First-principles data

compound & space group & case & theory & remark & result & experimental value \\
\hline
HfTaNb2N4 & Pmm2 & biaxially strained by -0.5% in the (001) plane & DFT (LDA) & - & lattice constant a 2.960 Å; lattice constant b 5.438 Å; lattice constant c 5.174 Å; density 11.99 g/cm³; mean distance to the nearest neighbour 2.175 Å; shortest distance from Nb to its first shell of neighbours 2.180 Å & - \\
skutterudite iron triantimonide & - & - & DFT-PBE & - & lattice constant a 9.183 Å; density 7.224 g/cm³; mean distance to the nearest neighbour 2.553 Å; shortest distance from Sb to its first shell of neighbours 2.553 Å; longest distance from Sb to its first shell of neighbours 2.553 Å & a = 9.212 Å (skutterudite) \\
Pb2Zr2N3F3 & Pmmm & - & DFT-PBE & - & lattice constant a 4.136 Å; lattice constant b 4.255 Å; lattice constant c 8.766 Å; density 7.492 g/cm³; mean distance to the nearest neighbour 2.284 Å; shortest distance from F to its first shell of neighbours 2.118 Å & - \\
LiZr2NiIn & Cmmm & - & DFT-PBE & - & lattice constant a 10.13 Å; lattice constant b 10.43 Å; lattice constant c 3.505 Å; density 6.512 g/cm³; mean distance to the nearest neighbour 2.639 Å & - \\
TaSbO5 & P2/m & biaxially strained by +1.6% in the (001) plane & DFT-PBE & - & lattice constant a 6.931 Å; lattice constant b 3.920 Å; lattice constant c 7.757 Å; density 6.331 g/cm³; mean distance to the nearest neighbour 1.956 Å; shortest distance from O to its first shell of neighbours 1.904 Å & - \\
SnSSe & - & sheet & DFT (r2SCAN) & - & lattice constant a 3.754 Å; mean distance to the nearest neighbour 2.632 Å; height between the outermost atoms 3.036 Å; shortest distance from S to its first shell of neighbours 2.603 Å; longest distance from S to its first shell of neighbours 2.603 Å & - \\
Zn4SSe2Te & P3m1 & - & DFT (r2SCAN) & - & lattice constant a 4.031 Å; lattice constant c 13.25 Å; density 5.155 g/cm³; mean distance to the nearest neighbour 2.435 Å; shortest distance from Se to its first shell of neighbours 2.457 Å; longest distance from Se to its first shell of neighbours 2.465 Å & - \\
In2AlGaO6 & Cm & - & DFT-PBEsol & - & lattice constant a 12.93 Å; lattice constant b 3.202 Å; lattice constant c 5.971 Å; density 5.789 g/cm³; mean distance to the nearest neighbour 1.873 Å; β of the conventional cell 101.4 ° & - \\
Pt2HgSe3 & P-3m1 & - & DFT (r2SCAN) & - & lattice constant a 7.434 Å; lattice constant c 5.418 Å; density 10.60 g/cm³; mean distance to the nearest neighbour 2.540 Å & a = 7.348, c = 5.295 Å (jacutingaite, powder X-ray diffraction), density 10.9 g/cm³ (jacutingaite, synthetic) \\
BaCaSi4 & C2221 & +0.75% biaxial strain in the (010) plane & DFT-PBEsol & - & lattice constant a 9.172 Å; lattice constant b 9.261 Å; lattice constant c 6.572 Å; density 3.447 g/cm³; mean distance to the nearest neighbour 2.649 Å; shortest distance from Ba to its first shell of neighbours 3.247 Å & - \\
Ta5Nb3C8 & R3m & under uniaxial strain of -0.75% in the [0001] direction & DFT-PBE & - & lattice constant a 3.175 Å; lattice constant c 61.61 Å; density 11.85 g/cm³; mean distance to the nearest neighbour 2.233 Å; shortest distance from Ta to its first shell of neighbours 2.225 Å; longest distance from Ta to its first shell of neighbours 2.242 Å & - \\
α-quartz-type iron phosphate & P3121 & - & DFT-PBEsol & not the ground state & lattice constant a 5.107 Å; lattice constant c 11.31 Å; density 2.941 g/cm³; mean distance to the nearest neighbour 1.595 Å; shortest distance from P to its first shell of neighbours 1.542 Å; longest distance from P to its first shell of neighbours 1.545 Å & a = 5.045, c = 11.2 Å (hexagonal), density 3.02 g/cm³ (α, trigonal) \\
cadmium metastannate & R32 & biaxially strained by +2% in the (11-20) plane & DFT-PBE & - & lattice constant a 5.710 Å; lattice constant c 14.92 Å; density 6.739 g/cm³; mean distance to the nearest neighbour 2.142 Å; shortest distance from Cd to its first shell of neighbours 2.225 Å; longest distance from Cd to its first shell of neighbours 2.600 Å & unstrained CdSnO3 (perovskite type, Pnma): density 7.615 g/cm³ (X-ray cell volume) \\
TaNbN & P3m1 & under uniaxial strain of -0.5% in the [0001] direction & DFT-PBEsol & - & lattice constant a 3.102 Å; lattice constant c 4.786 Å; density 11.98 g/cm³; mean distance to the nearest neighbour 2.151 Å; shortest distance from N to its first shell of neighbours 2.148 Å; longest distance from N to its first shell of neighbours 2.159 Å & - \\
InGaAl2P4 & Pm & - & DFT (r2SCAN) & - & lattice constant a 6.463 Å; lattice constant b 3.924 Å; lattice constant c 13.63 Å; density 3.481 g/cm³; mean distance to the nearest neighbour 2.382 Å; β of the conventional cell 90.00 ° & - \\
rhombohedral potassium niobate & R3m & biaxially strained by +1.6% in the (0001) plane & DFT-PBE & - & lattice constant a 5.827 Å; lattice constant c 7.015 Å; density 4.347 g/cm³; mean distance to the nearest neighbour 2.068 Å; shortest distance from O to its first shell of neighbours 1.889 Å; longest distance from O to its first shell of neighbours 1.889 Å & unstrained KNbO3 (orthorhombic, Amm2): density 4.617 g/cm³ \\
K2NiO2 & I4/mmm & biaxially strained by -1.2% in the (001) plane & DFT-PBEsol & - & lattice constant a 3.871 Å; lattice constant c 12.71 Å; density 2.945 g/cm³; mean distance to the nearest neighbour 2.100 Å; shortest distance from K to its first shell of neighbours 2.724 Å; longest distance from K to its first shell of neighbours 2.750 Å & unstrained K2NiO2 (I4/mmm): a = 3.953, c = 12.853 Å \\
Cd2SSe & R3m & biaxially strained by +1% in the (0001) plane & DFT-PBEsol & - & lattice constant a 4.243 Å; lattice constant c 20.44 Å; density 5.252 g/cm³; mean distance to the nearest neighbour 2.554 Å; shortest distance from S to its first shell of neighbours 2.522 Å; longest distance from S to its first shell of neighbours 2.558 Å & - \\
nickel phosphorus trisulfide & C2/m & - & rev-vdW-DF2 & - & lattice constant a 5.785 Å; lattice constant b 10.02 Å; lattice constant c 6.529 Å; density 3.410 g/cm³; mean distance to the nearest neighbour 2.124 Å; β of the conventional cell 107.0 ° & a = 5.812 Å (on the paper's own axes) \\
Hg4SSeTe2 & Pm & pressurized to 1.5 GPa & DFT-PBE & - & lattice constant a 6.301 Å; lattice constant b 4.465 Å; lattice constant c 8.950 Å; density 7.707 g/cm³; mean distance to the nearest neighbour 2.671 Å; mean distance from the Hg site to its 4 nearest neighbours 2.740 Å & - \\
BiRuFe2O6 & R3 & - & DFT-PBE & - & lattice constant a 5.346 Å; lattice constant c 14.37 Å; density 7.252 g/cm³; mean distance to the nearest neighbour 1.996 Å & - \\
NaAlSi2O6 jadeite & - & biaxially strained by +0.75% in the (001) plane & DFT (r2SCAN) & - & lattice constant a 9.498 Å; lattice constant b 8.620 Å; lattice constant c 5.224 Å; density 3.303 g/cm³; mean distance to the nearest neighbour 1.717 Å; shortest distance from Si to its first shell of neighbours 1.599 Å & NaAlSi2O6 (C2/c): a = 9.428, b = 8.565, c = 5.226 Å (single crystal, single-crystal X-ray diffraction, on the paper's own axes); unstrained NaAlSi2O6 (jadeite, C2/c): density 3.34 g/cm³ (specific gravity) \\
Ge5SiN8 & F-43m & biaxially strained by +1% in the (111) plane & DFT-PBE & - & lattice constant a 8.271 Å; density 5.908 g/cm³; mean distance to the nearest neighbour 1.909 Å; shortest distance from N to its first shell of neighbours 1.827 Å; longest distance from N to its first shell of neighbours 2.042 Å; strain normal to the (111) plane -0.277 % & - \\
WMo2VS8 & P3m1 & biaxially strained by -1.5% in the (0001) plane & PBE+D3(BJ) & - & lattice constant a 3.101 Å; lattice constant c 24.03 Å; density 5.670 g/cm³; mean distance to the nearest neighbour 2.376 Å; shortest distance from W to its first shell of neighbours 2.396 Å; longest distance from W to its first shell of neighbours 2.397 Å & - \\
Ru4Ge3Si & R3 & - & DFT-PBE & - & lattice constant a 6.899 Å; lattice constant c 8.330 Å; density 9.435 g/cm³; mean distance to the nearest neighbour 2.442 Å; shortest distance from Si to its first shell of neighbours 2.418 Å; longest distance from Si to its first shell of neighbours 2.439 Å & - \\
Ca5V2BiO10 & P1 & - & PBE+U & - & lattice constant a 5.330 Å; lattice constant b 5.469 Å; lattice constant c 9.307 Å & - \\
Al2NP & R3m & - & DFT-PBEsol & - & lattice constant a 3.445 Å; lattice constant c 17.44 Å; density 2.749 g/cm³; mean distance to the nearest neighbour 2.027 Å; shortest distance from P to its first shell of neighbours 2.252 Å; longest distance from P to its first shell of neighbours 2.344 Å & - \\
CoCu & P-6m2 & - & DFT-PBEsol & - & lattice constant a 2.456 Å; lattice constant c 4.172 Å; density 9.332 g/cm³; mean distance to the nearest neighbour 2.456 Å & - \\
Ga2SeS & P-6m2 & pressurized to 2 GPa & PBE+D3(BJ) & - & lattice constant a 3.638 Å; lattice constant c 15.21 Å; density 4.770 g/cm³; mean distance to the nearest neighbour 2.388 Å; shortest distance from Se to its first shell of neighbours 2.433 Å; longest distance from Se to its first shell of neighbours 2.433 Å & - \\
SnGeSi2O8 & C2 & biaxially strained by -1.2% in the (100) plane & DFT-PBE & - & lattice constant a 7.327 Å; lattice constant b 7.179 Å; lattice constant c 7.269 Å; density 3.261 g/cm³; mean distance to the nearest neighbour 1.674 Å; shortest distance from Si to its first shell of neighbours 1.636 Å & - \\
Cu2AsCl & P-6m2 & - & PBE+D3(BJ) & - & lattice constant a 4.078 Å; lattice constant c 16.32 Å; density 5.031 g/cm³; mean distance to the nearest neighbour 2.311 Å; shortest distance from Cu to its first shell of neighbours 2.355 Å; longest distance from Cu to its first shell of neighbours 2.581 Å & - \\
YMn16Ga12 & I-43m & - & DFT-PBE & - & lattice constant a 9.482 Å & - \\